SrAlSiH (#156) by PBEsol → atomic volume 18.4 Å³/atom
wurtzite CdSe by PET-OMat-S (machine-learned potential) → atomic volume 29.9 Å³/atom; vs observed: volume 28.05 Å³/atom (diffraction)
LaAuSn (#186) by r2SCAN → atomic volume 26.4 Å³/atom
CsCl-type MgRh (Pm-3m) by PBEsol → atomic volume 14.6 Å³/atom; vs observed: volume 14.88 Å³/atom (diffraction)